Calculated properties

| Compound | Space group | Case | Theory | Remark | Result | observed |
|---|---|---|---|---|---|---|
| trigonal MgO | P3m1, #156 | H replacing O (H_O) (site 4 of 6), 1 out of 24 | DFT-HSE06 | - | calculated energy gap between occupied and unoccupied states 0.000 eV | - |
| 2H-WTe2 | - | Mg replacing W (Mg_W), 1 out of 8 | DFT-HSE06 | - | calculated energy gap between occupied and unoccupied states 0.000 eV | - |
| Mg3ZnO4 | C2/c | Cu substituting for Zn, 1 in 4 | DD-PBE0 | - | calculated energy gap between occupied and unoccupied states 4.654 eV; net magnetic moment of the simulation cell (spin only) 1 Bohr magnetons; max. atomic spin moment ms 0.799 Bohr magnetons | - |
| Ba3CrO5 | I4/mcm | neutral Ba vacancy (8-fold site), 36-atom cell | PBE0 | - | calculated energy gap between occupied and unoccupied states 1.911 eV; net magnetic moment of the simulation cell (spin only) 6 Bohr magnetons; max. atomic spin moment ms 1.588 Bohr magnetons | - |
| monoclinic SnGe6Si9 | Pm, #6 | neutral Li interstitial (Li_i), 32-atom simulation cell | SOGGA | - | calculated energy gap between occupied and unoccupied states 0.000 eV | - |
| tetragonal GeSi3 | P-4m2, #115 | Co replacing Si (Co_Si) (site 3 of 4), 1 out of 24 | DFT-r2SCAN | - | calculated energy gap between occupied and unoccupied states 0.000 eV | - |
| kesterite ZnCu2GeS4 | - | W replacing Zn (W_Zn), 1 out of 4 | DFT-PBEsol | - | calculated energy gap between occupied and unoccupied states 0.000 eV; calculated largest eigenvalue gap in the neighborhood of the Fermi level 0.221 eV | undoped ZnCu2GeS4 (I-4): band gap 2.25 eV (single crystal, spectroscopic ellipsometry at room temperature) |
| orthorhombic SeO2 | Pmc21, #26 | Ga replacing Se (Ga_Se) (site 2 of 2), 1 out of 8 | HSE03 | - | calculated energy gap between occupied and unoccupied states 2.906 eV; net magnetic moment of the simulation cell (spin only) 1 Bohr magnetons; max. atomic spin moment ms 0.762 Bohr magnetons | - |
| monoclinic Bi2SrO4 | C2/m, #12 | Cd replacing Bi (Cd_Bi) (site 1 of 2), 1 out of 8 | DFT-HSE06 | - | calculated energy gap between occupied and unoccupied states 1.711 eV; net magnetic moment of the simulation cell (spin only) 1 Bohr magnetons; max. atomic spin moment ms 0.659 Bohr magnetons | - |
| alpha-CaB2H8 | Fddd, #70 | neutral missing H atom (v_H) (site 1 of 2), 44-atom simulation cell | DD-PBE0 | - | calculated energy gap between occupied and unoccupied states 4.169 eV; net magnetic moment of the simulation cell (spin only) 1 Bohr magnetons; max. atomic spin moment ms 0.331 Bohr magnetons | - |
| orthorhombic GaRuSr4O8 | Cmmm, #65 | Na replacing Sr (Na_Sr) (site 2 of 2), 25% Na substitution | HISS | not the ground state | calculated energy gap between occupied and unoccupied states 2.453 eV; net magnetic moment of the simulation cell (spin only) 2 Bohr magnetons; max. atomic spin moment ms 1.890 Bohr magnetons | - |
| triclinic TeSeF | P-1, #2 | - | r²SCAN+D3(BJ) | - | calculated energy gap between occupied and unoccupied states 0.000 eV | - |
| MgAl2O4 | Cmcm | Re substituting for Mg, 1 in 6 | DD-PBE0 | - | calculated energy gap between occupied and unoccupied states 3.993 eV; net magnetic moment of the simulation cell (spin only) 1 Bohr magnetons; max. atomic spin moment ms 0.925 Bohr magnetons | - |
| rhombohedral Sn2Ge3Te5 | R3m, #160 | Ga replacing Ge (Ga_Ge) (site 1 of 3), 16.7% Ga substitution | r²SCAN+rVV10+SOC | - | calculated energy gap between occupied and unoccupied states 0.000 eV | - |
| GeO2 | I4/m | V substituting for Ge, 25% V | DFT-HSE06 | - | calculated energy gap between occupied and unoccupied states 1.770 eV; net magnetic moment of the simulation cell (spin only) 1 Bohr magnetons; max. atomic spin moment ms 0.852 Bohr magnetons | - |
| chalcopyrite CuGaTe2 | I-42d | Co substituting for Cu, 1 in 8 | DFT-HSE06 | - | calculated energy gap between occupied and unoccupied states 0.816 eV; net magnetic moment of the simulation cell (spin only) 2 Bohr magnetons; max. atomic spin moment ms 1.890 Bohr magnetons | - |
| triclinic SnGe6 | P-1, #2 | neutral missing Ge atom (v_Ge) (site 4 of 6), 28-atom simulation cell | DFT-HSE06 | - | calculated energy gap between occupied and unoccupied states 0.000 eV | - |
| K2NiF4-type SnBa2O4 | - | Ru replacing Sn (Ru_Sn), 1 out of 5 | DFT-r2SCAN | - | calculated energy gap between occupied and unoccupied states 0.792 eV | - |
| monoclinic Pb7Se5Te2 | C2/m, #12 | Bi replacing Pb (Bi_Pb) (site 1 of 4), 1 out of 21 | DFT-PBEsol | - | calculated energy gap between occupied and unoccupied states 0.000 eV | - |
| tetragonal AlBaGeF | P4/nmm, #129 | neutral Cu interstitial (Cu_i), 32-atom simulation cell | r²SCANh | - | calculated energy gap between occupied and unoccupied states 0.000 eV | - |
| orthorhombic SeS | P212121, #19 | Sb replacing S (Sb_S) (site 2 of 2), 1 out of 16 | DD-r²SCANH | - | calculated energy gap between occupied and unoccupied states 0.970 eV; net magnetic moment of the simulation cell (spin only) 1 Bohr magnetons; max. atomic spin moment ms 0.324 Bohr magnetons | - |
| orthorhombic Sn5Ba3 | Cmcm, #63 | - | DFT (LDA) | - | calculated energy gap between occupied and unoccupied states 0.000 eV | - |
| monoclinic GaIn7P7Sb | Cm, #8 | - | MS-PBEl | - | calculated energy gap between occupied and unoccupied states 0.047 eV | - |
| Ba2MnWO6 | I4/mmm | Ta substituting for W, 1 in 4 | mBEEF | not the ground state | calculated energy gap between occupied and unoccupied states 0.000 eV | - |
| Cd4HgS3Te2 | Cm | As substituting for Te (next to 2 Cd and 2 Hg), 1 in 6 | optB86b-vdW | - | calculated energy gap between occupied and unoccupied states 0.000 eV | - |
| tetragonal Ag6SiSO8 | I41/amd, #141 | Au replacing Ag (Au_Ag) (4-fold site), 1 out of 12 | rev-vdW-DF2 | doubtful: the k-points may have missed a band edge, or a crossing of bands | calculated energy gap between occupied and unoccupied states 0.082 eV | - |
| tetragonal Mn2WSi | P4/mmm, #123 | neutral Mn on the Si site (Mn_Si), 32-atom simulation cell | r²SCAN+rVV10 | doubtful: the moment doesn't fit the electron count, so bands are partly filled on this k-mesh | calculated energy gap between occupied and unoccupied states 0.000 eV | - |
| rhombohedral AlIn6As4Sb3 | R3m, #160 | neutral missing In atom (v_In) (site 1 of 6), 42-atom simulation cell | HISS | - | calculated energy gap between occupied and unoccupied states 0.000 eV | - |
| SnGeSi2O8 | P2/m | neutral Si vacancy, 48-atom cell | DD-r²SCANH | - | calculated energy gap between occupied and unoccupied states 3.362 eV; net magnetic moment of the simulation cell (spin only) 4 Bohr magnetons; max. atomic spin moment ms 0.778 Bohr magnetons | - |
| K4BeAs2 | R-3m | neutral Be vacancy, 49-atom cell | DD-RSH-CAM | - | calculated energy gap between occupied and unoccupied states 1.599 eV | - |
| tetragonal PdSrF4 | I4/mcm, #140 | Pb replacing Sr (Pb_Sr), 1 out of 4 | DFT-HSE06 | - | calculated energy gap between occupied and unoccupied states 3.635 eV | - |
| trigonal HgCdSSe | P3m1, #156 | Al replacing Hg (Al_Hg) (next to 1 S and 3 Se), 25% Al substitution | r²SCAN+D3(BJ)-ATM | - | calculated energy gap between occupied and unoccupied states 0.000 eV | - |